{"formula": "V3Fe3Sn2", "sg": "P-6m2", "case": "+4.5% uniaxial strain along [0001]", "xc": "optB88-vdW", "net spin moment [Bohr magnetons per atom]": 0.75}
{"formula": "Sc2HfGeO7", "sg": "Cmc21", "xc": "PBEsol", "remark": "doubtful: it includes the strain energy of another functional's geometry", "formation energy from the elements [eV atom⁻¹]": -2.88}
{"formula": "ScTaSiGe", "sg": "Pmc21", "xc": "SevenNet-l3i5 (machine-learned potential)", "formation energy from the elements [eV atom⁻¹]": -0.54}
{"formula": "Cu12AlZnBi2 intermetallic", "sg": "P-6m2", "case": "ε = -2.4% along [11-20], all other strain components zero", "xc": "PET-MAD-S 1.6 (machine-learned potential)", "strain energy [meV per atom]": 3.685, "σ_uniaxial (tensile > 0) [GPa]": -3.676}
{"formula": "calcium chromium oxide Ca2CrO4", "sg": "I4/mmm", "case": "+1.5% equibiaxial strain in (001)", "xc": "MACE-MPA-0 (machine-learned potential)", "strain energy [meV per atom]": 3.461, "half-trace of the in-plane stress tensor (compression negative) [GPa]": 2.916}
{"formula": "ordered Hg0.25Zn0.75S0.5Se0.5", "sg": "Cm", "case": "under uniaxial strain of -1.5% in the [100] direction", "xc": "r2SCAN", "calculated minimum direct band gap [eV]": 0.979}
{"formula": "AgAu2Sn intermetallic", "sg": "Pmm2", "case": "under uniaxial strain of +2.4% in the [010] direction", "xc": "r2SCAN", "longest Ag bond length in the first coordination shell [angstrom]": 3.037, "average transverse strain [%]": -0.994}
{"formula": "titanium platinum nickel silicide TiPtNi2Si8", "sg": "Cmmm", "xc": "BLYP", "electronic density of states near the Fermi level (within about 0.4 eV) [states/eV per atom]": 0.414}
{"formula": "ordered GaSe0.5S0.5", "sg": "P63mc", "case": "under uniaxial strain of -2% in the [1-100] direction", "xc": "PBE+D3", "average electron effective mass [mₑ]": 0.16}
{"formula": "antifluorite K2ReBr6", "sg": "Fm-3m", "case": "+1.2% biaxial strain in the (001) plane", "xc": "PBE", "remark": "not the ground state", "maximum site-projected spin moment [μB]": 2.352, "strain energy [meV per atom]": 0.369, "half-trace of the in-plane stress tensor (compression negative) [GPa]": 0.172}
{"formula": "Bi2P2Te3", "sg": "R-3m", "xc": "PBE", "remark": "doubtful: it includes the strain energy of another functional's geometry", "formation energy from the elements [eV atom⁻¹]": 0.17}
{"formula": "GaAl2 intermetallic", "sg": "P-3m1", "xc": "LDA", "electronic density of states near the Fermi level (within about 0.2 eV) [states/eV per atom]": 0.387}
{"formula": "ordered WSe1.5Te0.5", "case": "2D sheet, -1% in-plane biaxial strain", "xc": "PBE", "average nearest-neighbour interatomic distance [angstrom]": 2.572, "out-of-plane distance between the outermost atoms [angstrom]": 3.592, "distance from tellurium to the closest atom in its first coordination shell [angstrom]": 2.720, "longest Te bond length in the first coordination shell [angstrom]": 2.721}
{"formula": "PbFI", "case": "sheet, -0.75% biaxial strain in its plane", "xc": "r2SCAN", "electron affinity [eV]": 4.09}
{"formula": "tetragonal GeO2", "case": "biaxially strained by -3% in the (001) plane, cell otherwise fixed", "xc": "GW (G₀W₀@PBE)", "calculated minimum direct band gap [eV]": 3.992, "measured": "unstrained GeO2 (rutile, P42/mnm): band gap = 4.68 eV"}
{"formula": "CoAl4 intermetallic", "sg": "Ccce", "xc": "PET-OMat-S (machine-learned potential)", "formation energy from the elements [eV atom⁻¹]": -0.09, "measured": "CoAl4 (γ): formation enthalpy = -0.334 eV/atom"}
{"formula": "CaPbNb2O6", "sg": "P4/mmm", "xc": "MACE-MPA-0 (machine-learned potential)", "shear modulus (VRH average) [GPa]": 50.70, "Young's modulus (Voigt–Reuss–Hill average) [GPa]": 138.4, "C11 [GPa]": 306.6, "C12 [GPa]": 115.3, "C13 [GPa]": 101.9, "C33 [GPa]": 293.4}
{"formula": "cubic CsCdCl3", "sg": "Pm-3m", "xc": "r2SCAN", "formation energy from the elements [eV atom⁻¹]": -1.77, "measured": "CsCdCl3 (6-layer polytype, P63/mmc): formation enthalpy = -873 kJ/mol (powder, 298.1 K, solution calorimetry)"}
{"formula": "indium gallium aluminum nitride In2GaAl3N6", "sg": "Cm", "xc": "PBE", "unit cell dimension a [angstrom]": 12.14, "length of lattice vector b [angstrom]": 3.272, "c-axis lattice parameter [angstrom]": 7.776, "D_calc [g/cc]": 5.159, "average nearest-neighbour interatomic distance [angstrom]": 1.953, "lattice angle β of the conventional cell [°]": 104.7}
{"formula": "magnesium mercury zinc telluride MgHgZnTe3", "sg": "Imm2", "case": "ε = +2% along [010], all other strain components zero", "xc": "PBEsol+U", "directionally averaged hole effective mass (harmonic mean) [mₑ]": 0.162}
{"formula": "ScNbO4", "sg": "P-4m2", "xc": "r2SCAN", "remark": "doubtful", "average electron effective mass [mₑ]": 0.68}
{"formula": "manganese telluride MnTe", "sg": "Fm-3m", "case": "under an applied pressure of 3 GPa", "xc": "PET-OMat-S (machine-learned potential)", "V/N [Å3/atom]": 22.7, "measured": "MnTe (P63/mmc) at ambient pressure: volume = 24.89 Å³/atom (diffraction)"}
{"formula": "indium gallium nitride InGa2N3", "sg": "P3m1", "xc": "PBEsol", "shear modulus (VRH average) [GPa]": 79.69, "Young's modulus (Voigt–Reuss–Hill average) [GPa]": 205.6, "C11 [GPa]": 286.5, "C12 [GPa]": 102.3, "C13 [GPa]": 87.35}
{"formula": "RuCo3GeSi3", "sg": "R3", "case": "-0.75% equibiaxial strain in (0001)", "xc": "PBEsol", "unit cell dimension a [angstrom]": 6.306, "c-axis lattice parameter [angstrom]": 7.982, "D_calc [g/cc]": 7.880, "average nearest-neighbour interatomic distance [angstrom]": 2.327, "distance from silicon to the closest atom in its first coordination shell [angstrom]": 2.316, "longest Si bond length in the first coordination shell [angstrom]": 2.870}
{"formula": "lead titanium tin oxide Pb2TiSnO6", "sg": "Pmm2", "case": "under an applied pressure of 8 GPa", "xc": "GW (G₀W₀@PBEsol)", "calculated minimum direct band gap [eV]": 3.979}
{"formula": "Sc2CO", "sg": "P3m1", "case": "in the unit cell of Ga2CO", "xc": "PBE", "softest optical mode frequency at q = 0 (negative if unstable) [cm^-1]": 138.0}
{"formula": "zirconium molybdenum nitride ZrMoN2", "sg": "P-6m2", "xc": "PBE", "D_calc [g/cc]": 8.111, "average nearest-neighbour interatomic distance [angstrom]": 2.197, "unit cell dimension a [angstrom]": 3.002, "c-axis lattice parameter [angstrom]": 5.645, "average nearest-neighbor distance at the 6-coordinate Zr site [angstrom]": 2.317}
{"formula": "barium nickel rhenium oxide Ba2NiReO6", "sg": "Fm-3m", "xc": "PBE+U", "V/N [Å3/atom]": 13.4}
{"formula": "SeI2", "sg": "P42/mnm", "xc": "MACE-MPA-0+D3(BJ) (machine-learned potential)", "bulk modulus [GPa]": 13}
{"formula": "silver copper oxide Ag2CuO3", "sg": "C2/c", "case": "under uniaxial strain of +1.5% in the [100] direction", "xc": "MACE-MPA-0 (machine-learned potential)", "V/N [Å3/atom]": 13.5}
{"formula": "ordered Al0.75Ga0.25N", "sg": "Pm-3m", "case": "+1.5% equibiaxial strain in (001)", "xc": "MACE-MPA-0+D3(BJ) (machine-learned potential)", "strain energy [meV per atom]": 4.780, "half-trace of the in-plane stress tensor (compression negative) [GPa]": 5.724}
{"formula": "MgB2H8", "case": "2D sheet", "xc": "LDA", "remark": "without LO-TO splitting", "ω_max(Γ) [cm^-1]": 2556}